{"compound": "B2 AuMg", "space_group": "Pm-3m, cubic", "method": "DFT (LDA)", "elastic constant C44 [GPa]": 73.59, "Drude plasma energy (mean over directions) [eV]": 9.047, "resistivity times mean free path, ρλ (mean over directions) [10⁻¹⁶ Ω m²]": 8.635, "Poisson's ratio (Hill average)": 0.331, "longitudinal speed of sound in a polycrystal [km/s]": 3.893, "transverse speed of sound in a polycrystal [km/s]": 1.956}
{"compound": "BCZr2", "space_group": "P-3m1, trigonal", "method": "PET-OMat-S (machine-learned potential)", "elastic constant C44 [GPa]": 157.6, "Poisson's ratio (Hill average)": 0.246, "longitudinal speed of sound in a polycrystal [km/s]": 7.395, "transverse speed of sound in a polycrystal [km/s]": 4.289, "elastic Debye temperature [K]": 590.5}
{"compound": "D022 TiAl3", "space_group": "I4/mmm", "system": "at 1.5 GPa", "method": "PET-OMAD-S (machine-learned potential)", "elastic constant C44 [GPa]": 95.17, "Poisson's ratio (Hill average)": 0.182, "longitudinal speed of sound in a polycrystal [km/s]": 8.001, "transverse speed of sound in a polycrystal [km/s]": 4.987, "elastic Debye temperature [K]": 658.0, "lab value": "TiAl3 (I4/mmm) at ambient pressure: Poisson's ratio = 0.18; TiAl3 (tetragonal, I4/mmm) at ambient pressure: C44 = 92 GPa (single crystal); TiAl3 (I4/mmm) at ambient pressure: Debye temperature = 681 K (single crystal, 295 K, from elastic constants, ultrasonic velocities)"}
{"compound": "GaN", "method": "PET-MAD-S 1.6 (machine-learned potential)", "elastic constant C44 [GPa]": 93.67, "Poisson's ratio (Hill average)": 0.257, "Vickers hardness (empirical estimate) [GPa]": 16.53, "longitudinal speed of sound in a polycrystal [km/s]": 7.398, "transverse speed of sound in a polycrystal [km/s]": 4.231, "elastic Debye temperature [K]": 622.4, "lab value": "C44 = 105 GPa (single crystal, 300 K), Poisson's ratio = 0.18 (single crystal, 298 K), microindentation hardness = 10.2 GPa (wurtzite), longitudinal speed of sound = 7.8 km/s (from the single-crystal elastic constants), transverse speed of sound = 4.44 km/s (from the single-crystal elastic constants), Debye temperature = 600 K (wurtzite)"}
{"compound": "D019 AlTi3", "method": "DFT-PBEsol", "elastic constant C44 [GPa]": 58.99, "Poisson's ratio (Hill average)": 0.288, "longitudinal speed of sound in a polycrystal [km/s]": 6.772, "transverse speed of sound in a polycrystal [km/s]": 3.697, "elastic Debye temperature [K]": 486.2, "lab value": "C44 = 62.4 GPa, Poisson's ratio = 0.31 (polycrystal, 298 K), Debye temperature = 495 K (polycrystal, calorimetric, specific heat)"}
{"compound": "Cd3Se2Te", "space_group": "P-3m1, trigonal", "method": "PET-OMAD-S (machine-learned potential)", "elastic constant C44 [GPa]": 32.23, "Poisson's ratio (Hill average)": 0.325, "longitudinal speed of sound in a polycrystal [km/s]": 3.617, "transverse speed of sound in a polycrystal [km/s]": 1.840, "elastic Debye temperature [K]": 213.3}
{"compound": "L12 PbPt3", "method": "DFT-PBEsol", "elastic constant C44 [GPa]": 65.36, "Poisson's ratio (Hill average)": 0.382, "longitudinal speed of sound in a polycrystal [km/s]": 3.766, "transverse speed of sound in a polycrystal [km/s]": 1.645, "elastic Debye temperature [K]": 216.1}
{"compound": "KTe2Y", "space_group": "R-3m, rhombohedral", "method": "PET-OMAD-S (machine-learned potential)", "elastic constant C44 [GPa]": 19.92, "Poisson's ratio (Hill average)": 0.245, "longitudinal speed of sound in a polycrystal [km/s]": 3.370, "transverse speed of sound in a polycrystal [km/s]": 1.959, "elastic Debye temperature [K]": 199.4}